Computed values

When TiCu (P4/nmm) is measured, the volume is 14.22 Å³/atom (diffraction).
Q: What does PBEsol give for B11 TiCu?
A: The volume is 13.8 Å³ per atom.